First-principles data

Q: What does HSE06 give for C1 Pd2 V2 (10-11) (space group R-3m, #166) (film thickness 7.3 Å)?
A: The calculated E$_g$ is 0.00 eV.

Task: estimate the PBEsol result for the (311) surface of diamond cubic Si (space group Fd-3m) (13.1 Å film, hydrogen-capped).
Answer: conduction band minimum below the vacuum level 3.89 eV

Q: What does vdW-DF-C09 give for a sheet of indium monosulfide?
A: The m$_e$* is 0.24 m0.

Q: What does HISS give for the (001) surface of Ca3Cu4Ga4 (space group I-43m) (11.1 Å film)?
A: The calculated E$_g$ is 0.00 eV.

Task: estimate the AM05 result for Ga-site Hg (HgGa) in Ga2 Sc3 Zn1 (space group P4/mmm, #123) (1 out of 8).
Answer: near-Fermi-level density of states (DOS, window half-width ≈ 0.4 eV) 0.642 states/eV per atom

Q: What does BEEF-vdW give for V2MoFe (space group P4/mmm) (remark: doubtful: the average over energy may be far from the value at the Fermi level itself, and can even change the other way)?
A: The near-Fermi-level density of states (DOS, window half-width ≈ 0.4 eV) is 0.913 states/eV per atom.

Task: estimate the PET-OMat-S (machine-learned potential) result for Ni13 V2 (space group P-1, #2).
Answer: lowest zone-centre optic mode frequency (negative when imaginary) 118.9 cm⁻¹

Q: What does r2SCAN+rVV10 give for Sc1 Se2 (001) (space group C2/m, #12) (film thickness 5.2 Å)?
A: The conduction band minimum below the vacuum level is 4.15 eV.

Task: estimate the PET-OMAD-S (machine-learned potential) result for Ge substituting for Ga (site 3 of 3) in Ba2Pt3PdGa4 (space group C222) (1 in 12).
Answer: ΔE$_{sub}$ -0.04 eV

Task: estimate the r2SCAN result for trirutile nickel antimonate (100) (film thickness 9.3 Å).
Answer: calculated E$_g$ 1.14 eV
Experiment gives NiSb2O6 (tetragonal trirutile, P42/mnm) a band gap of 3.2 eV (powder, nanostructure, UV-vis absorption).

Task: estimate the HSE06 result for Pt-site Ga (GaPt) in bismuth platinate pyrochlore (1 out of 8) (remark: doubtful: it includes the strain energy of another functional's geometry).
Answer: ΔE$_{sub}$ -2.48 eV

Q: What does HSE06 give for a neutral S vacancy (VS) (site 1 of 5) in Mg2 S5 Se1 Zn4 (space group Cm, #8) (36-atom simulation cell, with respect to the elemental phases)?
A: The formation energy E$_f$ is 4.19 eV.

Q: What does r2SCAN give for Cu1 Nb1 O3 (space group P-1, #2) (remark: doubtful)?
A: The orientationally averaged effective hole mass (harmonic average) is 1.625 m0.

Task: estimate the LDA result for Zn-site Ga (GaZn) in zinc telluride (space group F-43m, #216) (doped with 3.7% gallium) (remark: doubtful).
Answer: net μ$_{spin}$ per cell 0.398 μB and highest spin magnetic moment among all atomic sites 0.097 μB

Q: What does r2SCAN give for Fe3 Ti2 Zr1 (space group P4/mmm, #123)?
A: The near-Fermi-level density of states (DOS, window half-width ≈ 0.4 eV) is 0.399 states/eV per atom.

Q: What does HSE03+SOC give for the (100) surface of Ca2CdBi2 (space group Cmc21) (7.1 Å film)?
A: The conduction band minimum below the vacuum level is 3.72 eV.

Q: What does rev-vdW-DF2 give for a sheet of ordered WS$_{1.5}$Se$_{0.5}$ (space group Cm, #8) (number of layers: 1) (remark: doubtful)?
A: The conduction band minimum below the vacuum level is 4.14 eV.

Task: estimate the MS-PBEl result for Zr2WSi2 (space group P4/mbm).
Answer: near-Fermi-level density of states (DOS, window half-width ≈ 0.2 eV) 0.319 states/eV per atom

Q: What does HSE06 give for Heusler MnCo$_2$Si (space group Fm-3m, #225)?
A: The near-Fermi-level density of states (DOS, window half-width ≈ 0.4 eV) is 0.285 states/eV per atom, the electron spin polarization in an energy window around E$_F$ is 23.07 % and the highest spin magnetic moment among all atomic sites is 3.475 μB.
Experimentally, it has an ordered moment of 3.57 μB (Heusler, for Mn).

Q: What does r2SCAN give for N-site O (ON) (site 2 of 2) in C1 N1 Nb2 (space group P-6m2, #187) (1 out of 12)?
A: The length of lattice vector a is 3.003 Å, the length of lattice vector c is 17.23 Å, the mean distance between the dopant and its 6 nearest neighbours is 2.274 Å and the relative variation of the volume per atom is 0.120 %.

Q: What does HSE06 give for NaAlH4 (space group I41/a)?
A: The volume is 11.4 Å³/atom.
As measured, it has a volume of 11.92 Å³/atom (diffraction).

Task: estimate the PBEsol result for a neutral Au vacancy (VAu) in Au1 Ir2 Ta2 (space group P4/mbm, #127) (simulation box of 30 atoms).
Answer: near-Fermi-level density of states (DOS, window half-width ≈ 0.4 eV) 0.618 states/eV per atom

Task: estimate the HSE06 result for Zn-site P (PZn) in monoclinic zinc tungstate (1 out of 8).
Answer: calculated maximum gap around the Fermi energy 2.023 eV, calculated electronic gap between occupied and empty levels 1.617 eV and net μ$_{spin}$ per cell 1 μB

Q: What does HSE03 give for a neutral Y interstitial ($\mathrm{Y_{i}}$) in Rh1 Si3 Y3 (space group P-1, #2) (simulation box of 28 atoms)?
A: The near-Fermi-level density of states (DOS, window half-width ≈ 0.4 eV) is 0.433 states/eV per atom.

Task: estimate the r2SCAN result for neutral antisite Sc on the In sublattice (ScIn) in In1 Pt4 Sc3 (space group R-3m, #166) (32-atom simulation cell, with respect to the elemental phases).
Answer: formation energy E$_f$ -1.13 eV

Task: estimate the HSE12 result for a sheet of Ge2 I6 Sr1 (space group C2/m, #12) (number of layers: 1).
Answer: calculated E$_g$ 3.32 eV

Task: estimate the MS-PBEl result for Cr1 W1 (001) (space group P4/nmm, #129) (film thickness 18.0 Å).
Answer: E$_{vac}$ − E$_F$ 4.21 eV

Task: estimate the PBEsol result for S-site Br ($\mathrm{Br_{S}}$) (4-fold site) in lacunar spinel V$_4$AlS$_8$ (space group F-43m, #216) (1 out of 16).
Answer: ΔE$_{sub}$ 0.28 eV

Task: estimate the r2SCAN result for In-site Sn (SnIn) in inverse perovskite Ti$_3$InN (1 out of 8) (remark: doubtful: the moment doesn't fit the electron count, so bands are partly filled on this k-mesh).
Answer: net μ$_{spin}$ per cell 2.144 μB and highest spin magnetic moment among all atomic sites 0.504 μB

Task: estimate the r2SCAN result for the (100) surface of Sc2In3 (space group P4/m) (3.5 Å film).
Answer: calculated E$_g$ 0.00 eV

Task: estimate the r2SCAN-L result for a sheet of Se2 Sn1 Zn1 (space group P6$_3$mc, #186) (number of layers: 1) (remark: doubtful).
Answer: E$_{vac}$ − E$_{VBM}$ 6.25 eV

Task: estimate the r2SCAN result for Cu1 Fr1 O2 (space group Cmcm, #63) (remark: doubtful).
Answer: m$_e$* 1.64 m0